| Compound | Space group | Theory | Result | experiment |
|---|---|---|---|---|
| hexagonal cadmium sulfide | - | WC | average volume per atom 24.5 Å³/atom | volume = 25.12 Å³/atom (diffraction) |
| tetragonal Ni2CsSe2 | I4/mmm, No. 139 | DFT (PBE) | magnetic moment per atom 0.26 Bohr magnetons per atom | - |